{"formula": "L12 LaSn3", "sg": "Pm-3m", "case": "(111) surface, 10.9 Å film", "xc": "GGA-PBEsol", "calculated band gap [eV]": 0.0, "measured": "bulk LaSn3 (Pm-3m): band gap 0 eV (a metal, no gap)"}
{"formula": "HfS₂Se₂Ti", "sg": "P2/m, monoclinic", "case": "2D sheet, 1L nanosheet", "xc": "optB88-vdW", "calculated band gap [eV]": 0.0}
{"formula": "(010) HfO₄Zr surface", "sg": "Pmmn, orthorhombic", "case": "7.1 Å thick", "xc": "GGA-PBEsol", "calculated band gap [eV]": 3.5}
{"formula": "(010) GeSi₄Sn surface", "sg": "Cm, monoclinic", "case": "4.0 Å layer with hydrogen surface passivation", "xc": "HSE", "calculated band gap [eV]": 2.8}